Ge: the Ge(001) surface with 3 P and 3 H added, structure c9de33 by DFT (r2SCAN) -> energy relative to the starting structure -0.20 eV
InGaTeO6 in P312 by DFT (r2SCAN) -> V/N 11 A^3/atom
Mg2(difluoroterephthalate)(difluoroterephthalate)(tetrazine) by our DFT code (rVV10) -> CF$_{4}$ binding energy 26.5 kJ/mol, CHF$_{3}$ binding energy 37.7 kJ/mol, maximum inscribed sphere diameter 9.01 Å, pore limiting diameter 7.3 Å
ZrTiC in F$\bar{4}$3m, No. 216 by DFT (r2SCAN) -> net spin moment 0.0 μB per atom
ZrNI in R-3m by vdW-DF3-opt2 -> barrier height for layer gliding 1.07 meV Å⁻², sliding energy barrier (higher value if there are two interlayer gaps) 1.07 meV Å⁻²
ZnPdF6 in R-3 by hybrid DFT (HSE06) -> theoretical minimum direct band gap 3.92 eV
benitoite-type BaTiGe$_{3}$O$_{9}$ by DFT (r2SCAN) -> V/N 15 A^3/atom
Pt$_{3}$Sn-covered Ag(111) subjected to +1.5% strain at T = 110 °C by RPBE -> minimum site-exchange energy with the second layer 0.03 eV
Ba3Ca2Si2N6 in C2/c by DFT (r2SCAN) -> enthalpy of formation -1.2 eV per atom
AlN/GaN gated with NbC (strain = +0%, barrier thickness = 11 ML, In in channel layer no. 5) by our DFT code (PBE) (remark: planes in order from the GaN) -> sheet carrier concentration 17.9 10¹²/cm², average potential barrier height 1.98 eV, buckling height of the least buckled nitride plane 0.58 Å, depth of the electron gas 10.0 Å, sub-band separation 0.885 eV
B19 VPt, non-spin-polarized by r2SCAN+rVV10 -> theoretical band gap 0.0 eV
Cs$_{3}$Ag$_{3}$I$_{2}$Br$_{4}$ in I$\bar{4}$m2, No. 119 by r2SCAN+rVV10 -> enthalpy of formation -1.2 eV per atom
CdZnSiS$_{4}$ in I$\bar{4}$, No. 82, ion: Mn2+, site: Zn by r2SCAN+U, scaled to measurement -> r²SCAN+U emission energy E$_{em}$ of Mn²⁺ 1.93 eV
as-grown Si:Ga (Ga concentration 10^20 cm⁻³, growth at 950 °C) by HSE (25% exact exchange in Si, 33% in Ge) defect energies with mass action (remark: in holes, at the solubility limit) -> log₁₀(doping limit/cm⁻³) 19.61
K2NiF4-type Cs$_{2}$CdCl$_{4}$ by a fit to the RPA's screening (on r2SCAN's bands) -> range-separation parameter 1.24 Å⁻¹
Si: the Si(001) surface with 2 P and 4 H added, structure 24c4f8 by our DFT code (PBEsol) -> energy relative to the starting structure -0.42 eV
Ac$_{2}$RuIn in Pmmn, No. 59 by r2SCAN+rVV10 -> V/N 31 A^3/atom
Rh$_{2}$InGe in Pmmn, No. 59 by DFT-PBEsol -> V/N 17 A^3/atom
Cs2NaBiCl6 in Fm-3m by vdW-DF3-opt2 -> volumetric mass density 3.77 g cm⁻³, formation energy with respect to competing phases -7 meV/atom
aluminum-doped 4H-SiC with a doping concentration of 10^20.5 cm⁻³, grown at 2000 °C, an anion share of 1 and a hydrogen pressure of 10^−1 bar by VASP (PBEsol with hybrid band edges) (remark: hydrogen from H2 or its compound with the anion, whichever gives it the lower chemical potential) -> log10 of the hole concentration in cm⁻³ 18.09, acceptor transition level relative to the VBM 0.354 eV, solute supersaturation Δμ 0.287 eV
lithium-doped Cu$_{2}$O with a dopant concentration of 10^19.6 cm⁻³, annealed at 900 °C after growth at 990 °C, an anion share of 0.45 and a hydrogen partial pressure of 10^0 bar by HSE06 defect energies in mass-action equilibrium (remark: hydrogen from H2 or its compound with the anion, whichever gives it the lower chemical potential; a lower limit) -> log₁₀ solid solubility (cm⁻³) 21.50
Ti2Ir in I4/mmm, (110) surface by DFT-PBE -> electron work function 4.1 eV
BaAl$_{3}$ in I$\bar{4}$m2, No. 119 by DFT (r2SCAN) -> V/N 26 A^3/atom
magnesium-doped GaN containing 2 mol% AlN, with a dopant concentration of 10^15.2 cm⁻³, after growth in 10^0 bar of hydrogen at 1250 °C and anion share 1 followed by annealing at 1250 °C by our DFT code (r2SCAN) (remark: hydrogen from H2 or its compound with the anion, whichever gives it the lower chemical potential) -> E$_{F}$ (T = 300 K) 0.287 eV, acceptor transition level relative to the VBM 0.219 eV
NpAs in R$\bar{3}$m, No. 166 by DFT (r2SCAN) -> maximum on-site magnetic moment 3.67 μB, μ$_{0M}$ 0.87 T, unsigned degree of spin polarisation at E$_{F}$ 16 %, energy advantage of parallel spin alignment over the best alternative arrangement 41 meV per magnetic atom; vs measured: NpAs (NaCl type, Fm-3m): ordered moment = 2.5 μB (single crystal, for Np, field-induced ferromagnetic state at 50 kOe, neutron diffraction)
ScMg$_{2}$ in I4/mmm, No. 139 by DFT (r2SCAN) -> V/N 23 A^3/atom
MnP-type RuAs by DFT (r2SCAN) -> V/N 15 A^3/atom
SrPd5 in P4/mmm by a learned potential, on a structure that the potential relaxed and DFT didn't -> volume of the MLFF-optimized structure without DFT optimization 16.87 A^3/atom, MLIP formation energy (MLIP-relaxed structure, no DFT relaxation) -0.221 eV per atom, energy relative to competing phases from a machine-learning potential, on a geometry optimized with the potential but not with DFT 137 meV/atom; vs measured: SrPd5 (P6/mmm): volume = 18.37 Å³/atom (diffraction)
B2S2O9 in C2 by r2SCAN+D4 -> enthalpy of formation -1.8 eV per atom
HeY3Zr5C7 in Pmmm by DFT (r2SCAN) -> theoretical band gap 0.0 eV
Y$_{2}$CuO$_{2}$Br$_{3}$(0 0 1) in P2$_{1}$/m, No. 11, different surface termination by r2SCAN+rVV10 -> surface formation energy 0.4 J/m²
LaMgFeH$_{7}$ in R$\bar{3}$m, No. 166 by hybrid DFT (HSE06) -> theoretical band gap 2.7 eV